WO(BO3) in C2/m, #12 by r2SCAN+U => volume per atom 12 Å^3/atom
Co3Rh5 in P-6m2, #187 by r²SCAN => volume per atom 13 Å^3/atom
NbMoMn3P5 in P-6m2, #187 by r2SCAN+rVV10 => volume per atom 14 Å^3/atom
Sr6Sn2NF in Fm-3m, #225 by r2SCAN+rVV10 => volume per atom 28 Å^3/atom
Ni3Mo7O20 in Cmmm, #65 by r2SCAN+U => volume per atom 11 Å^3/atom
NaReSiO6 in P2_1, #4 by r²SCAN => volume per atom 17 Å^3/atom
cadmium telluride (CdTe) in Pbam, #55 by HSE06+D3 => volume per atom 33 Å^3/atom; vs measured: CdTe (F-43m): volume 34.01 Å³/atom (diffraction)
YZrAsS5 in P21 by r2SCAN+rVV10 => volume per atom 20 Å^3/atom